Computed values

We ran vdW-DF2 on ordered In$_{0.5}$Sc$_{0.5}$N [P3m1] and found that its theoretical min. direct gap is 1.784 eV.
We ran PBEsol on InAl$_5$P$_2$As$_4$ [Pmm2] and found that its heat of formation is -0.42 eV atom⁻¹.
We ran PBEsol on monoclinic AlNbO$_4$ [C2/m] (under +5.4% shear between [001] and [010]) (remark: doubtful) and found that its average electron effective mass is 1.31 m₀.
When SnSi5C6 [P31m] is calculated with PBEsol, the average electron effective mass is 0.39 m₀.
We ran LDA on VNbN2 [P-3m1] and found that its V/N is 9.4 Å^3/atom.
We ran LDA on a 2D sheet of GeSb$_2$Se$_4$ (in-plane uniaxial ε = +1%, ⊥ shortest lattice translation) (remark: doubtful) and found that its EA is 4.87 eV.
We ran Stillinger-Weber (force field) on Cd3Zn3S5Se [P3m1] (+1% uniaxial strain along [11-20]) and found that its V/N is 22.8 Å^3/atom.
When ordered Zn$_{0.5}$Hg$_{0.5}$I$_2$ [P-4m2] ((001) biaxial strain, ε = +2.4%) is calculated with PET-OMat-S+D3(BJ) (machine-learned potential), the wavenumber of the lowest-lying optical phonon at the Brillouin zone centre (negative if imaginary) is 16.64 cm⁻¹.
When ordered In$_{0.5}$Ga$_{0.5}$As [P3m1] is calculated with GFN1-xTB (tight binding) (remark: without LO-TO splitting), the maximum zone-center phonon frequency (no LO-TO splitting) is 254 cm⁻¹.
When GeH [P-3m1] is calculated with r2SCAN+rVV10 (remark: doubtful: two programs disagree under rev-vdW-DF2), the unit-cell edge length c is 4.882 angstrom.
We ran r2SCAN+rVV10 on ZnSiP$_2$ [P3m1] and found that its heat of formation is -0.24 eV atom⁻¹. In the lab, ZnSiP2 (I-42d) shows a formation enthalpy of -123.9 kJ/mol.
When alpha-quartz SiO$_2$ (under biaxial strain of -4.5% in the (0001) plane, other dimensions fixed) is calculated with PBEsol, the nearest-neighbor distance averaged over all atoms is 1.618 angstrom, the shortest bond length from O to its first coordination sphere is 1.618 angstrom and the largest O–ligand distance in the first coordination shell is 1.625 angstrom.
We ran PBEsol on Be$_3$Cd$_2$Zn$_2$S$_7$ [R3m] (constrained to the Be$_3$Cd$_2$Zn$_2$Se$_7$ lattice) and found that its nearest-neighbor distance averaged over all atoms is 2.311 angstrom and its mean distance between the S site and its first-shell neighbors is 2.380 angstrom.
When scacchite (MnCl2) [R-3m] is calculated with vdW-DF-C09 (remark: not the ground state), the magnetic moment per atom is 1.67 μB/atom.
We ran PET-OMat-S (machine-learned potential) on NiAs-type TiS (under uniaxial strain of -0.8% in the [0001] direction) and found that its V/N is 14.7 Å^3/atom. In the lab, unstrained TiS (P63/mmc) shows a volume of 15.18 Å³/atom (diffraction).
We ran PBE on SnGeSi$_2$O$_8$ [Pmmm] (under +2.25% shear between [100] and [001]) and found that its theoretical min. direct gap is 1.788 eV.
When MnSbS$_3$ [R-3] ((0001) biaxial strain, ε = -2.4%) is calculated with rVV10, the V/N is 20.6 Å^3/atom.
We ran MACE-MPA-0 (machine-learned potential) on alpha-Sr$_2$VO$_4$ and found that its V/N is 13.7 Å^3/atom. Experimentally, it has a volume of 13.22 Å³/atom (diffraction).
We ran r2SCAN+SOC on Th3Al2 [P4/mbm] and found that its V/N is 27.5 Å^3/atom.
When ordered Sn$_{0.5}$Ge$_{0.5}$C$_7$ [P-4m2] (external pressure of 16 GPa) is calculated with PBE0@PBE, the theoretical band gap is 3.41 eV.
When CaAu$_2$O$_4$ [I4$_1$/a] is calculated with PW91, the average electron effective mass is 2.25 m₀.
We ran PBE on ordered Mg$_{0.5}$Zn$_{0.5}$O [Pm] ((010) biaxial strain, ε = -1%) and found that its lattice constant a is 5.636 angstrom, its lattice constant b is 3.335 angstrom, its unit-cell edge length c is 10.35 angstrom, its density is 4.154 g/cm3, its nearest-neighbor distance averaged over all atoms is 1.986 angstrom and its shortest bond length from Zn to its first coordination sphere is 1.993 angstrom.
When HfSi$_5$C$_6$ [P3m1] is calculated with PET-MAD-S 1.6 (machine-learned potential), the V/N is 11.3 Å^3/atom.
When NaAgO [F-43m] is calculated with WC, the heat of formation is -0.57 eV atom⁻¹.
When TiSiO4 [Cmmm] is calculated with SevenNet-l3i5 (machine-learned potential), the V/N is 9.3 Å^3/atom.
We ran r²SCAN on Cu3Au-type PdCu$_3$ ((111) biaxial strain, ε = -1%) and found that its wavenumber of the lowest-lying optical phonon at the Brillouin zone centre (negative if imaginary) is 148.5 cm⁻¹.
We ran PBE on Li4CoCuIn2 [R3m] and found that its density of states N(E) averaged over approximately E$_F$ ± 0.2 eV is 0.557 states/eV per atom, its electron spin polarization in an energy window around E$_F$ is -30.83 % and its maximum local spin moment is 0.588 μ_B.
We ran rigid-ion Morse (force field) on Ba$_3$SnTi$_2$O$_9$ [P4/mmm] and found that its compression modulus is 159 GPa.
When AgInO$_3$ [R3m] is calculated with LDA, the density of states N(E) averaged over approximately E$_F$ ± 0.2 eV is 0.287 states/eV per atom.
We ran PBE on SnPbGeSi$_3$N$_8$ [Pm] (under biaxial strain of +2% in the (001) plane, other dimensions fixed) and found that its average electron effective mass is 0.32 m₀.
When a 2D sheet of Ge$_2$NCl (+2% in-plane biaxial strain) is calculated with CHGNet 0.3.0 (machine-learned potential) (remark: doubtful: it relaxed to a cell whose proportions differ from the given one's by over 8%), the total energy per atom referenced to zero strain is 1.612 meV atom⁻¹ and the avg. in-plane σ$_{2D}$ (tension > 0) is 0.463 N/m.
We ran r²SCAN on La$_2$TiNiO$_6$ [Fm-3m] and found that its V/N is 11.9 Å^3/atom.